Computed values

Re3MgLa5O16 (space group P-1, no. 2); DFT-r2SCAN; valence-band separation Ev1 − Ev2 within the VBM spin channel: 0.23 eV
C10H8Br2Fe (space group P2_1, no. 4); r2SCAN+rVV10; electron effective mass mn* (density of states): 8.5 m_e; NC (300 K): 6.2e+20 cm^-3; E_CB2 − E_CB1: 0.00 eV; effective mass (holes): 44 m_e; mh* (DOS): 18 m_e; Nv at 300 K: 1.9e+21 cm^-3
IrMg3Ca (space group P2_1/m, no. 11); DFT-r2SCAN; electronic density of states N(EF) with SO coupling: 0.39 per eV per atom; cohesive energy per atom with spin-orbit coupling (SOC): 2.94 eV per atom
MnH2I2 (space group C2/m); DFT-HSE06; maximum absolute local magnetic moment on Mn (atomic-sphere integration): 4.63 μ_B
ZrRu2Ge (space group Fm-3m, no. 225); DFT-r2SCAN; E_f: -0.7 eV per atom
HfMn2 (space group P63/mmc); DFT-r2SCAN; bulk modulus B: 85 GPa
W2VSe4S2 (space group P3m1, no. 156); r2SCAN+rVV10; DOS at the Fermi level: 0.11 per eV per atom
In6Sr2Ba (space group P6/mmm, no. 191); DFT-r2SCAN; DOS at the Fermi level: 0.56 per eV per atom
Mn3B4 (space group Immm); DFT-r2SCAN; ρλ product along the least favorable axis: 23.0 ×10⁻¹⁶ Ω m²; degree of transport spin polarisation: 38 %
YbBCO (Cu3YbBa2O7); DFT-r2SCAN; barium 5p occupation number per atom: 5.9; EF-referenced center of mass of the occupied Ba 5p partial DOS: -10.89 eV; ytterbium 5d occupation number per atom: 1.2; EF-referenced center of mass of the occupied Yb 5d partial DOS: -3.95 eV; ytterbium 4f occupation number per atom: 13.1; EF-referenced center of mass of the occupied Yb 4f partial DOS: -1.80 eV
Tl3LaO6 (space group P21/m); DFT-HSE06; calculated lowest direct bandgap: 1.47 eV; calculated band gap with SOC: 1.27 eV; calculated direct band gap with SOC: 1.47 eV
IrZnBa2O6 (space group Fm-3m, no. 225); DFT-r2SCAN; stiffness matrix element C11: 195 GPa; stiffness matrix element C12: 113 GPa; stiffness matrix element C44: 83.9 GPa
Al9La5 (space group R-3m, no. 166); DFT-r2SCAN (remark: metallic, and in good metals electrons carry most of the heat); bulk/shear modulus ratio: 1.58; longitudinal sound velocity: 5.04 km s⁻¹; S-wave velocity VS: 2.96 km s⁻¹; mean sound velocity vm: 3.28 km s⁻¹; Debye characteristic temperature: 340 K; amorphous limit of the lattice thermal conductivity: 0.74 W m-1 K-1
NpRb2Br4Cl2 (space group C2/m, no. 12); r2SCAN+U; normalized first moment of the occupied Br 4p projected density of states about the VBM: -1.14 eV; chlorine 3p occupation number per atom: 5.4; normalized first moment of the occupied Cl 3p projected density of states about the VBM: -1.71 eV
AgBS4O14 (space group P2_1/c, no. 14); DFT-r2SCAN; average Bader volume of Ag: 19.5 Å3; average Bader volume of B: 1.2 Å3; average Bader volume of S: 3.9 Å3; average Bader volume of O: 16.4 Å3
Ti2CuS4 (space group R-3m, no. 166); DFT-HSE06; calculated Eg: 0.0 eV [expt.: Ti2CuS4 (Fd-3m): band gap = 0 eV (a metal, no gap)]
RhPdKF6 (space group Imma, no. 74); DFT-HSE06; calculated lowest direct bandgap: 3.19 eV
La2Pt3AuGe4 (space group P-4m2); DFT-r2SCAN; real relative permittivity (n² − k²) at 633 nm: 0.36; optical dielectric constant (imaginary part, 633 nm): 14
GaZr4C3 (space group P6_3/mmc, no. 194); DFT-r2SCAN; free-carrier plasma energy without interband screening: 3.24 eV; smallest principal value of unscreened ħω_p: 1.63 eV; absorptance averaged over the solar spectrum in the opaque limit: 49 %; daylight transmittance of a 10 nm film: 27 %; absorptive part ε2 of the interband dielectric function averaged from 800 to 2500 nm: 24
MoV2F8 (space group C2/m, no. 12); r2SCAN+U; magnitude of the Mo quadrupole coupling constant: 1.92 MHz; highest-frequency Mo NQR line: 0.562 MHz
Zn8Cu2Ir (space group Immm, no. 71); DFT-r2SCAN; hyperbolic bandwidth: 0.00 eV; absorptive part ε2 of the interband dielectric function averaged from 800 to 2500 nm: 40
C10H6N6O3 (space group P-1); r2SCAN+rVV10; E_f: 0.1 eV per atom
AlCu2Ba2 (space group R-3m, no. 166); r2SCAN+rVV10; magnetic moment per atom: 0.1 Bohr magnetons per atom
AuGd2Ge (space group Amm2, no. 38); DFT-r2SCAN; electronic density of states N(EF) with SO coupling: 0.53 per eV per atom